DFT results

| compound | space group | system | functional | calculated widest band gap in the vicinity of the Fermi level [eV] | calculated E_gap (HOMO-LUMO) [eV] | experimental value |
|---|---|---|---|---|---|---|
| CdS | #8 | indium-on-cadmium substitution (InCd) (site 6 of 6), site fraction 1/18 | DFT-PBEsol | 0.792 | 0.000 | undoped CdS (P63mc): band gap 2.58 eV (at 1.3 K) |
| Ga8Al4As2BiSb9 | #8 | well-separated dopants | CAM-B3LYP+SOC | 1.829 | 1.829 | - |